DFT results

[RPBE] Cr2GaC (chromium gallium carbide) (No. 194): length of lattice vector a = 2.902 Å, lattice parameter c = 12.653 Å [experiment: a = 2.88, c = 12.61 Å]
[PBEsol] pyrochlore silver metaantimonate: length of lattice vector a = 10.295 Å [experiment: a = 10.32 Å (pyrochlore type, X-ray powder diffraction)]
[vdW-DF-cx] NaInTe2O6 (No. 61): length of lattice vector a = 8.072 Å, lattice constant b = 13.614 Å, lattice parameter c = 10.805 Å [experiment: a = 8.265, b = 13.568, c = 10.673 Å (298 K, diffraction, on the paper's own axes)]
[RPBE] NdN (neodymium(III) nitride) (No. 225): length of lattice vector a = 5.203 Å [experiment: a = 5.14 Å (NaCl type, structure type probable)]
[B3LYP] SrO2 (strontium dioxide) (No. 139): length of lattice vector a = 3.574 Å, lattice parameter c = 6.790 Å [experiment: a = 5.03 Å (CaC2 type, larger face-centred tetragonal cell)]
[r2SCAN+rVV10] PbCsI2Br (No. 62): length of lattice vector a = 8.960 Å, lattice constant b = 11.590 Å, lattice parameter c = 8.555 Å
[revPBE] calcite-type VBO3 (R-3c): length of lattice vector a = 4.662 Å, lattice parameter c = 14.824 Å [experiment: a = 4.573, c = 14.32 Å (diffraction)]
[PBE] AuEr (No. 221): length of lattice vector a = 3.568 Å [experiment: a = 3.527 Å (diffraction)]
[revPBE] Rb2ZrF6 (rubidium hexafluorozirconate) (No. 164): length of lattice vector a = 6.426 Å, lattice parameter c = 5.175 Å [experiment: a = 6.16, c = 4.82 Å (X-ray diffraction)]
[revTPSS] Ba3ThSe7 (Imm2): length of lattice vector a = 5.829 Å, lattice constant b = 12.507 Å, lattice parameter c = 9.549 Å
[PBEsol] tetragonal TlSe (I4/mcm): length of lattice vector a = 7.955 Å [experiment: a = 8.036 Å (B37 type, X-ray diffraction)]
[PBE] GaGd4SbS9 (No. 41): length of lattice vector a = 13.639 Å, lattice constant b = 13.989 Å, lattice parameter c = 14.315 Å [experiment: a = 13.573, b = 13.896, c = 14.098 Å (293 K, diffraction, on the paper's own axes)]
[PBE] karrooite (magnesium dititanate) (No. 63): length of lattice vector a = 3.751 Å, lattice constant b = 9.809 Å, lattice parameter c = 10.123 Å [experiment: a = 3.745, b = 9.728, c = 9.99 Å (diffraction, on the paper's own axes)]
[LAK] HgSO4 (mercury(II) sulfate) (No. 31): length of lattice vector a = 6.718 Å, lattice constant b = 4.815 Å, lattice parameter c = 4.864 Å [experiment: a = 6.581, b = 4.785, c = 4.821 Å (diffraction, on the paper's own axes)]
[HSEsol] Pd3Si (No. 62): length of lattice vector a = 5.758 Å, lattice constant b = 7.502 Å, lattice parameter c = 5.204 Å [experiment: a = 5.735, b = 7.555, c = 5.26 Å (diffraction, on the paper's own axes)]
[BLYP] orthorhombic SrPbO3 (Pnma): length of lattice vector a = 6.184 Å, lattice constant b = 8.578 Å, lattice parameter c = 6.020 Å [experiment: a = 5.954 Å (powder, diffraction, on the paper's own axes)]
[PBEsol] Au2Lu (No. 139): length of lattice vector a = 3.618 Å, lattice parameter c = 8.852 Å [experiment: a = 3.623, c = 8.875 Å (MoSi2 type)]
[vdW-DF-cx] SiP2O7 (Pa-3): length of lattice vector a = 7.685 Å [experiment: a = 7.48 Å (K6_1 type)]
[HSE06] A15 Nb3Al (Pm-3n): length of lattice vector a = 5.160 Å [experiment: a = 5.187 Å (experimental column of Table I)]
[B3LYP] brown phase CuNd2BaO5: length of lattice vector a = 6.789 Å, lattice parameter c = 5.891 Å [experiment: a = 6.695, c = 5.819 Å (diffraction)]
[optB86b-vdW] zinc-blende copper monochloride: length of lattice vector a = 5.368 Å [experiment: a = 5.406 Å (γ, cubic, 298 K)]
[r2SCAN0] GdB6 (gadolinium hexaboride) (No. 221): length of lattice vector a = 4.089 Å [experiment: a = 4.12 Å (D2_1 (CaB6 type))]
[r2SCAN-L] β-AuTi3: length of lattice vector a = 5.099 Å [experiment: a = 5.096 Å (A15, X-ray diffraction)]
[MS2] half-Heusler CoHfSb: length of lattice vector a = 5.991 Å [experiment: a = 6.038 Å]